β-TaNO, ε_biax = +0.8% in the (010) plane | PET-OMat-S (machine-learned potential) | volume 11.0 A^3/atom; vs experiment: unstrained TaNO (P21/c): volume 10.66 Å³/atom (diffraction)